First-principles data

| compound | space group | system | theory | remark | result | expt. |
|---|---|---|---|---|---|---|
| fct CoPt | - | - | LDA | - | DOS within ~0.2 eV of EF 1.183 states/eV per atom; ⟨vF⟩ 3.787 10⁵ m/s; spin polarization near EF -50.83 %; max. atomic spin moment ms 1.667 Bohr magnetons | ordered moment 1.7 μB (for Co, on a powder) |
| Hf₅TiC₄N₂ | No. 12 | - | PET-OMat-S (machine-learned potential) | without LO-TO splitting | highest phonon wavenumber at q = 0 (without LO–TO splitting) 704 1/cm | - |
| tantalum iron germanide Ta₄Fe₅Ge | No. 123 | - | r2SCAN | - | formation energy from the elements -0.01 eV atom⁻¹ | - |
| Lu-Ir-Al compound LuIrAl | No. 189 | (0001)-plane biaxial strain: -3.6% | PBEsol | - | mean atomic volume 17.7 Å^3/atom | - |
| nickel tantalum chloride NiTa₂Cl₁₂ | No. 2 | uniaxial strain ε = -2.4% along [100] | LDA | - | computed bandgap energy 0.71 eV | - |
| W-Ir-Co compound WIr₂Co | No. 123 | - | r2SCAN | - | calculated density 19.11 g/cc; average nearest-neighbor distance 2.672 angstrom; unit-cell parameter a 3.818 angstrom; c 3.738 angstrom; smallest separation between any tungsten atom and another atom 2.672 angstrom | - |
| Fe-Rh-In compound FeRh₂In | No. 225 | - | r2SCAN | - | DOS within ~0.4 eV of EF 0.780 states/eV per atom; spin polarization near EF -59.77 %; max. atomic spin moment ms 3.439 Bohr magnetons | - |
| manganese ruthenium rhodium germanide MnRuRhGe | No. 216 | - | PBEsol+DMFT | - | largest long-lived d-shell local moment in the paramagnetic state 3.665 Bohr magnetons; largest instantaneous d-electron local moment 3.811 Bohr magnetons | - |
| cobalt platinum palladium silicide Co₂PtPdSi₂ | No. 115 | - | OFR2 | - | mean atomic volume 13.5 Å^3/atom | - |
| iridium cobalt nickel silicide IrCoNi₂Si₈ | No. 166 | at a pressure of 6 GPa | r2SCAN | - | DOS within ~0.4 eV of EF 0.172 states/eV per atom | - |
| Hf-Ta-Nb-Ru compound HfTa₃Nb₂Ru₆ | No. 99 | - | r2SCAN | - | DOS within ~0.4 eV of EF 0.777 states/eV per atom; VRH shear modulus G 84.99 GPa; E_VRH 228.1 GPa; second-order elastic constant C11 394.4 GPa; second-order elastic constant C12 147.6 GPa; second-order elastic constant C13 187.6 GPa | - |
| BiSb₃SeTe₅ | - | 2D sheet, +4% in-plane uniaxial strain perpendicular to the shortest lattice vector | PBEsol | - | conduction-band effective mass 0.10 mₑ | - |
| KC₂N₂I | No. 12 | uniaxial strain ε = +2% along [010] | DD-RSH-CAM | - | computed bandgap energy 7.91 eV | - |
| Mo-Pt-Co compound MoPt₂Co | No. 63 | - | PBEsol | - | calculated density 16.41 g/cc; average nearest-neighbor distance 2.631 angstrom; unit-cell parameter a 5.338 angstrom; unit-cell parameter b 9.444 angstrom; c 4.375 angstrom; ⟨d⟩ from the Pt site to its 12 NNs 2.701 angstrom | - |
| C₁₃H₁₀P₄O₅ | No. 5 | - | r²SCAN+D3(BJ) | - | mean atomic volume 11.8 Å^3/atom | - |
| manganese gold silicide Mn₂Au₅Si | No. 55 | - | optB86b-vdW | doubtful: it includes the strain energy of another functional's geometry | formation energy from the elements 0.06 eV atom⁻¹ | - |